When a (201) slab of Sc₄Sb₃S (Cmmm) is calculated with r²SCAN, the E_vac − EF is 3.86 eV.
When Sm(OH)₃ (P6₃/m) is calculated with HSE06+D3 (remark: 4f levels left out), the theoretical smallest direct gap is 5.55 eV.
In the lab, Ba0.5Sr0.5TiO3 (alloy, cubic perovskite, Pm-3m) shows a refractive index of 2.19 (at 850 nm, 298 K, average over 800-900 nm, polycrystalline PLD film on quartz, transmittance). When BaSrTi2O6 (P4mm) is calculated with r2SCANh, of the electrons alone, at long wavelengths, the Δn is 0.086 and the refractive index (RI) is 2.262.
We ran r2SCAN+rVV10 on FeSi4P4 (P1) and found that its elastic shear modulus is 101 GPa and its Young modulus is 238 GPa.
When Li₆Au (Cmcm) is calculated with PBEsol, the ΔHf is -0.20 eV/atom.
When FeNiAl₅ (Amm2) is calculated with phonons alone in r2SCAN, at 300 K, the r2SCAN electron mean free path at 300 K is 10.7 nm.
When the (001) surface of AgSn4Se5 (I4/m) is calculated with r2SCAN+rVV10, the E_vac − EF is 4.48 eV.
When 2H-Ag is calculated with r²SCAN, the twice the first moment of the Eliashberg function α²F(ω) is 27.1 meV² and the α²F-weighted log-average phonon energy from r2SCAN, including any correction for SOC is 11.9 meV.
When Ag₃Sn (I4/mmm) is calculated with r2SCAN, with independent particles, the optical constant k of the film at 193 nm is 1.50 and the index of refraction of the film at 193 nm is 1.06.
When a (11-20) slab of ordered Hf₀.₁₂₅Zr₀.₈₇₅ (P-6m2) is calculated with r²SCAN, the E_surf is 1.79 J/m2.
We ran r2SCAN+U on alpha-Sr₂Cu(BO₃)₂ and found that its ΔHf is -2.70 eV/atom.
When Ba₂LaAgF₈ (I4/mmm) is calculated with HSE06, the theoretical smallest direct gap is 5.61 eV.
Experiment gives TiTe2 (P-3m1) a formation enthalpy of -50.9 kcal/mol. When 1T-TiTe₂ (P-3m1) is calculated with vdW-DF3-opt2, the ΔHf is -0.71 eV/atom.
When a (01-13) slab of PdTe₅ (P-3m1) is calculated with r²SCAN, the E_surf is 0.19 J/m2.
When Sc₂Zr₅O₁₃ (R3) is calculated with r²SCAN, the static relative permittivity is 30.0.
We ran r²SCAN on a (013) slab of NdGeSi (Imma) and found that its E_vac − EF is 4.19 eV.
When Mo2IrB2 (Pnnm) is calculated with r2SCAN, from the Fermi surface, the ⟨ωp⟩ is 3.41 eV.
When Gd2WO6 (P212121) is calculated with Boltzmann equation in the hybrid HSE06 (remark: without scattering by spins), the κL,max/κL,min at 300 K (HSE06, BTE) is 1.02, the lowest directional lattice thermal conductivity at 300 K from the Boltzmann transport equation with HSE06 is 2.95 W m-1 K-1 and the orientation-averaged phonon thermal conductivity at 300 K calculated with the HSE06 hybrid functional is 2.99 W m-1 K-1.
Experimentally, GeS2 (I-42d) has a volume of 22.88 Å³/atom (diffraction). When GeS₂ (I-42d) is calculated with HSE06, the atomic volume is 24.7 Å^3/atom.
When Sc2SiO5 (C2/c) is measured, the thermal conductivity is 7.5 W/(m K) (monoclinic C2/c, single crystal, 303 K, undoped). When X2-Sc₂SiO₅ is calculated with Boltzmann equation in the hybrid HSE06, the HSE06 BTE fraction of phonon thermal conductivity arising from intermode tunneling at 300 K is 28.59 %, the κL,max/κL,min at 300 K (HSE06, BTE) is 1.23, the lowest directional lattice thermal conductivity at 300 K from the Boltzmann transport equation with HSE06 is 2.85 W m-1 K-1, the avg. phonon linewidth/frequency (300 K, BTE, HSE06) is 3.14 % and the orientation-averaged phonon thermal conductivity at 300 K calculated with the HSE06 hybrid functional is 3.09 W m-1 K-1.
When Cd₂Mn₃O₈ (C2/m) is calculated with r2SCAN+U with the gap of HSE06, with independent particles, the optical constant k of the film at 193 nm is 1.58 and the index of refraction of the film at 193 nm is 2.03.
When Sr₄Nb₃O₁₀ (I4/mmm) is calculated with r²SCAN, the magnetic moment per atom is 0.00 μ_B/atom.
When scheelite-type CaMoO₄ is calculated with G0W0 from r2SCAN (with r2SCAN's spin-orbit coupling added), the theoretical direct bandgap Eg,dir (G0W0 with SOC) is 5.95 eV and the theoretical Eg,dir − Eg (G0W0+SOC) is 0.00 eV.
When CuAlTe2 (I-42d) is measured, the band gap is 2.06 eV (chalcopyrite, 300 K). When CuAlTe₂ (I-42d) is calculated with HSE06, the theoretical smallest direct gap is 2.21 eV.
We ran LDA on Ta₄CoC₂ (Cmcm) and found that its spin-fluctuation repulsion parameter μₛ is 0.31.
We ran r²SCAN on YMnSi (P4/nmm) and found that its magnetic moment per atom is 0.00 μ_B/atom.
We ran r²SCAN on NaSmTe₂ (R-3m) (temperature: 300) and found that its lattice thermal conductivity along the c axis at 300 K (BTE, r2SCAN) is 0.97 W m-1 K-1.
We ran r2SCAN+rVV10 on a (301) slab of MnAu₈ (I4/mmm) and found that its E_surf is 1.22 J/m2.
We ran r2SCAN's bands fitted to HSE06's (with spin-orbit coupling) on ordered Sc₂Se₀.₅S₂.₅ (Cm) (temperature: 600, bands: hse06, carriers: electrons, doping: 19) and found that its HSE06+SOC band gap of the bands used is 1.67 eV.
In experiments on InVO4 (Cmcm), the volume is 13.53 Å³/atom (diffraction). We ran r²SCAN on CrVO4-type InVO₄ and found that its atomic volume is 13.6 Å^3/atom.
When Y₄AsTe₃ (Cmmm) is calculated with r²SCAN, the atomic volume is 28.3 Å^3/atom.
When the (10-10) surface of Hg3AsF6 (P-31m) is calculated with r2SCAN+rVV10, the E_vac − EF is 5.16 eV.